Computed values

Formula  Space group  Case  Method  Remark  Result  lab value
orthorhombic ordered Sn₀.₅Ge₀.₅O₂  Cmmm  +3% biaxial strain parallel to (010), zero out-of-plane strain  PBE  -  lowest optical phonon at the zone centre (negative if imaginary) 137.1 cm⁻¹  -
rhombohedral AuInO₂  R3̄m  -1% uniaxial strain parallel to [112̄0]  r2SCAN  -  mean transverse strain 0.266 %  -
Mg2SnGeO6  R3  -  PBEsol0  -  calculated smallest direct gap 5.076 eV  -
cubic cadmium zirconate  -  -  PBE  doubtful  density of states within about 0.2 eV of the Fermi level 0.073 states/eV per atom  -
tetragonal MgMnGe  P4/nmm  -1.5% uniaxial strain parallel to [001]  PBE  -  mean transverse strain 0.339 %  -
B2 VMn  -  -  PBE  -  density 7.425 g/cm³; mean distance to the nearest neighbour 2.487 Å; lattice constant a 2.872 Å; mean distance from the Mn site to its 8 nearest neighbours 2.487 Å  a = 2.9 Å (diffraction)
trigonal WZrS₃Se  P3m1  (0001) biaxial strain, ε = -2.4%  r2SCAN+D3(BJ)  -  volume 19.9 Å³/atom  -
Pb8SeTe7  C2/m  +1.6% uniaxial strain along [010]  LDA  -  volume 31.6 Å³/atom  -
hexagonal NiFe₂Co  P6̄m2  -  MEAM (force field)  -  shear modulus (Hill average) 70.13 GPa; Young's modulus (Hill average) 187.7 GPa; elastic constant C11 291.4 GPa; elastic constant C12 155.8 GPa; elastic constant C13 127.1 GPa; elastic constant C33 341.2 GPa  -
tetragonal V₆PtPd  P4/mmm  (001) biaxial strain, ε = +1%  PBE  -  strain normal to the (001) plane -1.425 %  -
orthorhombic FePtNi₆  Cmcm  (010) biaxial strain, ε = -0.75%  rVV10  -  net moment 0.84 μB/atom  -
RbBiO3  Pm-3m  -  PW91  -  density of states within about 0.2 eV of the Fermi level 0.479 states/eV per atom  -
cubic ordered Ba₀.₅Sr₀.₅TiO₃  Fm3̄m  -  PBE  -  volume 12.7 Å³/atom  -
trigonal Cd₃Be₃S₅Se  P3m1  +2% uniaxial strain parallel to [0001]  PET-MAD-S 1.6 (machine-learned potential)  -  volume 20.2 Å³/atom  -
monoclinic Sc₅AlN₆  C2/m  -  r2SCAN  -  shortest distance from Sc to its first shell of neighbours 2.207 Å; longest distance from Sc to its first shell of neighbours 2.272 Å  -
WSSe  -  sheet  HSE06  doubtful: the step to a band edge, which was taken from another method's bands, may not hold here  calculated band gap 2.44 eV  -